{"formula": "alpha-MnS", "sg": "Fm-3m", "case": "on the r2SCAN structure", "xc": "r2SCAN0", "theoretical min. direct gap [eV]": 4.74}
{"formula": "B2 ZrRu", "sg": "Pm-3m", "measured": "a = 3.25 Å (CsCl type)", "xc": "r2SCAN+D4", "lattice parameter along the a axis [Å]": 3.254}
{"formula": "L12 AlZr₃", "xc": "AM05", "total magnetic moment per atom [μB/atom]": 0.00}
{"formula": "MoCdTeO₆", "sg": "P-42₁m, tetragonal", "case": "on the r2SCAN+rVV10 structure", "measured": "band gap = 3.59 eV (tetragonal)", "xc": "r2SCANh", "theoretical E_gap [eV]": 4.19}
{"formula": "EuCd2P2", "sg": "P-3m1", "xc": "r2SCAN+D4", "ΔHf [eV/atom]": -0.76}
{"formula": "In₃CuK₂Se₆", "sg": "C2/c, monoclinic", "measured": "volume = 28.88 Å³/atom (293 K, diffraction)", "xc": "r2SCANh", "V/N [Å³ per atom]": 29.4}
{"formula": "HgCl", "sg": "I4/mmm, tetragonal", "measured": "volume = 27.35 Å³/atom (diffraction)", "xc": "PBEsol", "V/N [Å³ per atom]": 27.1}
{"formula": "Na2In2SiS6", "sg": "Cc", "xc": "r2SCAN0", "ΔHf [eV/atom]": -1.09}
{"formula": "FeSb₂O₄", "sg": "P4₂/mbc, tetragonal", "measured": "ordered moment = 3.8 μB (for Fe, 4.2 K, neutron powder diffraction)", "xc": "HSE06", "Fe spin moment [Bohr magnetons]": 3.47}
{"formula": "rock-salt ThN", "sg": "Fm-3m", "measured": "volume = 17.07 Å³/atom (diffraction)", "xc": "BEEF-vdW", "V/N [Å³ per atom]": 17.4}
{"formula": "dolomite CaMgC₂O₆", "measured": "bulk modulus = 94 GPa (single crystal, single-crystal X-ray compression)", "xc": "rev-vdW-DF2", "incompressibility [GPa]": 94}
{"formula": "calciotantite (Ta₄CaO₁₁)", "measured": "volume = 12.81 Å³/atom (diffraction)", "xc": "revTPSS", "V/N [Å³ per atom]": 13.0}